First-principles data

We ran r²SCAN on Cu2HgPbS2Se2 in Fmm2 and found that its computed Eg is 0.00 eV.
We ran HSE on SnZnGe₂O₆ in R3 (ordered R3 structure with 29% unlike-atom pairs) and found that its computed Eg is 0.94 eV.
We ran PBEsol0 on FeSi2 in Cmce and found that its computed Eg is 2.37 eV. In experiments on it, the band gap is 0.87 eV (β, pseudo-direct, approximate).
When PtAl₅ in P-3m1 (in the unit cell of NiAl₅) is calculated with rev-vdW-DF2, the computed Eg is 0.00 eV.
When CoAl3 in P63/mmc (+0.75% uniaxial strain along [0001]) is calculated with r²SCAN, the computed Eg is 0.00 eV.
When SnSe2 in R-3m (+1% uniaxial strain along [11-20]) is calculated with LDA, the computed Eg is 0.25 eV. Experiment gives unstrained SnSe2 (P-3m1) a band gap of 1.23 eV (piezoreflectance and absorption).
We ran r²SCAN on ordered Cd₀.₄Hg₀.₆S in R3m (uniaxial [1-100] strain of +2.4%) and found that its computed Eg is 0.25 eV.
When Te₂Se in R3m is calculated with LDA (remark: doubtful: the k-points may have missed a band edge, or a crossing of bands), the computed Eg is 0.26 eV.